Computed values

compound, space group, system, functional, remark, result, observed
anti-Ruddlesden–Popper Ba4As2O, I4/mmm, -, hybrid DFT (HSE06), -, calculated band gap 1.26 eV, -
HfSi, Cmcm, no spin, DFT (r2SCAN), -, formation energy -0.85 eV per atom, HfSi (Pnma): formation enthalpy -142 kJ/mol (298 K)
Mg₂CdZn₂Te₅, "I-4m2, No. 119", -, hybrid DFT (HSE06), -, calculated least direct gap 2.33 eV, -
W₂CoB₂ (011) surface, "Immm, No. 71", NM calculation, DFT (r2SCAN), -, work function 4.53 eV, -
half-Heusler YPdSb, F-43m, (100) surface, DFT (r2SCAN), may be polar, surface energy 1.15 J/m², -
rock-salt magnesium sulfide, -, -, DFT (r2SCAN), -, volume 17.6 Å³ per atom, volume 17.61 Å³/atom (diffraction)
InSbS2, R-3m, -, r²SCAN+rVV10, -, formation energy -0.45 eV per atom, -
Hg₃In₂Se₆, "R3, No. 146", -, r²SCAN+rVV10, -, magnetic moment 0.00 μB per atom, -
Cu2BeGeS4, I-42m, -, DFT (r2SCAN), -, magnetic moment 0.00 μB per atom, -
BiSb, R3m, -, HSE06 with spin-orbit coupling, -, narrowing of HSE06's band gap by spin-orbit coupling 0.08 eV; band gap by HSE06 without spin-orbit coupling 0.08 eV, -
Co3Al2B2, Cmmm, -, DFT (r2SCAN), -, formation energy -0.34 eV per atom, -
BiScSe₃ (10-2) surface, "P2₁/m, No. 11", -, r²SCAN+rVV10, -, surface energy 0.45 J/m², -
Fe5Al6, Immm, -, DFT (r2SCAN), -, largest atomic moment 2.47 μB; magnetisation 0.00 T; size of the spin polarisation at Fermi level 0.00 %; lead of parallel spins over the best other order -17 meV per magnetic atom, -
SrCo₃O₆, "Cmcm, No. 63", -, DFT (r2SCAN), -, volume 11.8 Å³ per atom, -
magnesium orthotitanate, "P4₃22, No. 95", -, hybrid DFT (HSE06), -, calculated band gap 5.23 eV, -
Li₄MgGe, "P6/mmm, No. 191", -, DFT (r2SCAN), -, density 2.11 g/cm³; energy above competing phases 38 meV/atom; cohesive energy 2.25 eV/atom; states at Fermi level 0.17 per eV per atom, -
BaLa2O4, Pnma, (001) surface, DFT (r2SCAN), -, surface energy 0.66 J/m², -
Sc₄FeAl₃ (001) surface, "P4/mmm, No. 123", -, DFT (r2SCAN), -, surface energy 1.45 J/m², -
CaSi₇N₁₀, "Pc, No. 7", -, "G0W0 from r²SCAN, before the exciton", -, "calculated band gap by G0W0, before the exciton 5.77 eV", -
LaCrO3, Pnma, -, r²SCAN+U, -, magnetic moment 0.00 μB per atom, -
Fe₁₃Ge₂ (31-3) surface, "C2/m, No. 12", -, DFT (r2SCAN), -, surface energy 2.19 J/m², -
strontium digallide, "P6/mmm, No. 191", -, DFT (r2SCAN), -, magnetic moment 0.00 μB per atom, -
L12 scandium trialuminide, -, -, DFT (r2SCAN), -, shear modulus 80 GPa; Young's modulus 186 GPa, "shear modulus 68 GPa (L1_2, 298 K), Young's modulus 166 GPa (295 K)"
Ba4Zr3O10, I4/mmm, (001) surface, DFT (r2SCAN), -, ionization energy 4.07 eV, -
ThHg₂Sn (101) surface, "I4/mmm, No. 139", -, DFT (r2SCAN), -, work function 4.13 eV, -
YCrN₂, "Pnma, No. 62", -, "PBEsol+DMFT at 600 K, paramagnetic", -, instantaneous local moment by DMFT 2.747 μB; lasting local moment by DMFT 2.28 μB; paramagnet's gap by DMFT 0.0 eV, -
ZrCr₂ (112) surface, "Cmcm, No. 63", -, DFT (r2SCAN), -, surface energy 2.03 J/m², -
GaAsS₃ (110) surface, "Cmc2₁, No. 36", -, r²SCAN+rVV10, -, surface energy 0.27 J/m², -
Rb₂AgNbSe₄, "Fddd, No. 70", -, G0W0 from HSE06, -, least direct gap by G0W0 from HSE06 3.41 eV; excess of the least direct gap over the band gap by G0W0 from HSE06 0.08 eV, -
SrH₄P₂O₆ (001) surface, "P-1, No. 2", -, r²SCAN+rVV10, -, surface energy 0.27 J/m², -
LiAgF₂, "R-3m, No. 166", -, r²SCAN+rVV10, -, calculated band gap 2.16 eV, -
MgTe₆O₁₃, "R-3, No. 148", -, DFT (r2SCAN), -, density 5.76 g/cm³; energy above competing phases 1 meV/atom; cohesive energy 3.89 eV/atom, -